First-principles data

| Compound | Symmetry | Case | Functional | Remark | Result | expt. |
|---|---|---|---|---|---|---|
| CuMgPt6 | Fm-3m, #225 | - | DFT-LDA | - | E_f -0.34 eV atom⁻¹ | - |
| Al6CuRh | P4/mmm, #123 | - | r²SCAN | - | volume per atom 14.5 A^3/atom | - |
| orthorhombic Mo2O8Zr | - | (001) plane strained biaxially by -1.6% | DFT-LDA | - | calculated energy gap 3.12 eV | - |
| Sc2S3 | R-3c | +1.6% biaxial strain in the (11-20) plane, other dimensions held | r²SCAN | without LO-TO splitting | highest phonon wavenumber at q = 0 (without LO–TO splitting) 334 cm⁻¹ | - |
| ErO4W | Cmmm, #65 | - | GGA-PBEsol | - | crystallographic density D_x 8.940 g cm⁻³; average nearest-neighbor distance 1.987 Å; unit cell dimension a 6.835 Å; unit cell dimension b 6.995 Å; c-axis length 3.225 Å; mean distance between the erbium site and the 6 closest atoms 2.242 Å | - |
| Ca3HfZr2Sb6 | Cm | - | PET-MAD-S 1.6 (machine-learned potential) | - | volume per atom 28.5 A^3/atom | - |
| AlN | R3m | - | WC | - | calculated lowest direct bandgap 4.154 eV | AlN (F-43m): smallest direct gap = 5.93 eV (film, spectroscopic ellipsometry) |
| Ag3Sn4 | R-3m, #166 | - | HSE | - | volume per atom 24.2 A^3/atom | - |